Simulation summary

Cs₂Ba₂(CO₃)₃ [I2₁3] by DFT-r2SCAN -> calculated Eg 5.2 eV
alpha-tin(II) diphosphate by DFT-r2SCAN -> calculated Eg 3.8 eV
Ba₃MgTaNbO₉ [P3m1] by DFT-r2SCAN -> calculated Eg 3.5 eV
mariinskite (beryllium chromite) by r2SCAN+U -> calculated Eg 3.0 eV
BaGaAlSe₄ [P4/nbm] by r2SCAN+rVV10 -> calculated Eg 2.4 eV
ordered Hf₀.₅Zr₀.₅O₂ [P2₁/c] by DFT-r2SCAN -> calculated Eg 4.3 eV
Cu₃(TeO₃)₂Br₂ [C2/m] by r2SCAN+rVV10 -> calculated Eg 1.0 eV
Ce₂Br₅ [P2₁/m] by r2SCAN+U -> calculated Eg 0.3 eV
Sb₄O₅Br₂ [P2₁/c] by r2SCAN+rVV10 -> calculated Eg 2.6 eV; vs observed: band gap = 3.4 eV (powder, UV-vis absorption edge)
Zn2SiS4 [I-42m] by DFT-r2SCAN -> calculated Eg 3.4 eV
LuCOB (Ca₄LuO(BO₃)₃) [Cm] by DFT-r2SCAN -> calculated Eg 5.1 eV
Ag₃Zn₄F₁₂ [Im3̄] by DFT-r2SCAN -> calculated Eg 0.0 eV
InGeTe3 [P-31m] by r2SCAN+rVV10 -> calculated Eg 0.7 eV
PbSnTe₂ [R3m] by r2SCAN+rVV10 -> calculated Eg 0.3 eV
manganese(II) tellurite (MnTeO₃) [Pnma] by r2SCAN+U -> calculated Eg 3.1 eV
La₃CoAlS₇ [P6₃] by DFT-r2SCAN -> calculated Eg 0.8 eV
AgPtAsO6 [P-31c] by DFT-r2SCAN -> calculated Eg 0.0 eV
TlScSe2 [R-3m] by r2SCAN+rVV10 -> calculated Eg 0.8 eV
gadolinium disilicate (Gd₂Si₂O₇) [P4₁2₁2] by DFT-r2SCAN -> calculated Eg 5.0 eV
Ba₃GeO₅ [R3m] by DFT-r2SCAN -> calculated Eg 3.3 eV
tricalcium uranate (Ca₃UO₆) [R3̄] by DFT-r2SCAN -> calculated Eg 2.5 eV
ordered Mg₂.₅Zn₀.₅N₂ [Pmmn] by DFT-r2SCAN -> calculated Eg 1.4 eV
Rb₂Be₂Si₂O₇ [Pnn2] by DFT-r2SCAN -> calculated Eg 5.1 eV
nickel(II) selenate (NiSeO₄) [Cmcm] by r2SCAN+U -> calculated Eg 3.2 eV
AgHgPS₄ [Pc] by DFT-r2SCAN -> calculated Eg 1.9 eV; vs observed: band gap = 2.63 eV (optical band gap)
CeOCl [P4/nmm] by r2SCAN+U -> calculated Eg 1.3 eV; vs observed: band gap = 3.05 eV (optical)
indium(II) telluride (InTe) [R3̄m] by r2SCAN+rVV10 -> calculated Eg 0.6 eV; vs observed: InTe (tetragonal TlSe-type, I4/mcm): band gap = 0.4 eV (77 K, scanning tunnelling spectroscopy)
ordered ZnTe₀.₅S₀.₅ [Cm] by DFT-r2SCAN -> calculated Eg 1.6 eV; vs observed: ZnTe0.5S0.5 (alloy): band gap = 2.36 eV
frolovite (calcium tetrahydroxyborate) by r2SCAN+rVV10 -> calculated Eg 5.9 eV
nitrogen tetroxide (N₂O₄) [P1̄] by r2SCAN+rVV10 -> calculated Eg 2.8 eV
LiSr₂NH₂ [Pnma] by DFT-r2SCAN -> calculated Eg 1.8 eV
CaMg2Al2N4 [Cm] by DFT-r2SCAN -> calculated Eg 2.8 eV